{"formula": "h-gallium telluride", "xc": "rev-vdW-DF2", "bulk modulus [GPa]": 24, "observed": "GaTe (C2/m): bulk modulus = 30 GPa (lattice constants under pressure)"}
{"formula": "silicon-I", "xc": "LDA", "bulk modulus [GPa]": 97, "observed": "bulk modulus = 99 GPa (diamond)"}